In5As2P2Sb (P1), P1 order with 67% unlike pairs; r2SCAN; atomic volume: 28.5 Å³/atom
half-Heusler InLiSn; optB88-vdW; atomic volume: 26.9 Å³/atom; vs experiment: volume = 24.80 Å³/atom (diffraction)
In2NiPd (Pmmm), P4/mmm-ordered; SevenNet-0 (machine-learned potential); atomic volume: 17.0 Å³/atom
Co2InZr (Fm-3m); r2SCAN; atomic volume: 15.3 Å³/atom
CeCu2La3O8 (Amm2), at 6 GPa; r2SCAN; atomic volume: 13.4 Å³/atom
CrV5W2 (I4/mmm), at 3 GPa; SevenNet-0 (machine-learned potential); atomic volume: 13.5 Å³/atom
Mo2NbTe8W (Pmm2); rev-vdW-DF2; atomic volume: 25.6 Å³/atom
chalcopyrite copper aluminium ditelluride, -2.25% uniaxial deformation along [001]; HSE06; atomic volume: 27.5 Å³/atom
orthorhombic SnTi3; HSE06; atomic volume: 17.6 Å³/atom
MoRh8 (I4/mmm), (001) plane strained biaxially by -3%; GFN1-xTB (tight binding); atomic volume: 14.4 Å³/atom
Cr9Ir (C2/m); PBEsol (remark: doubtful); atomic volume: 11.6 Å³/atom
CrAl3 (I4/mmm); PBEsol; atomic volume: 14.1 Å³/atom
C10H4F3NO2S (P21/c), at 6 GPa; rVV10; atomic volume: 8.9 Å³/atom; vs experiment: C10H4F3NO2S (P21/c) at ambient pressure: volume = 11.35 Å³/atom (120 K, diffraction)
Al2MoTi3 (P4/mmm), at 2 GPa; PET-MAD-S 1.6 (machine-learned potential); atomic volume: 15.8 Å³/atom
OSc2Sn (P63/mmc); r2SCAN; atomic volume: 16.7 Å³/atom
K2SeSnTe (P21/m); PET-OMat-S (machine-learned potential); atomic volume: 40.8 Å³/atom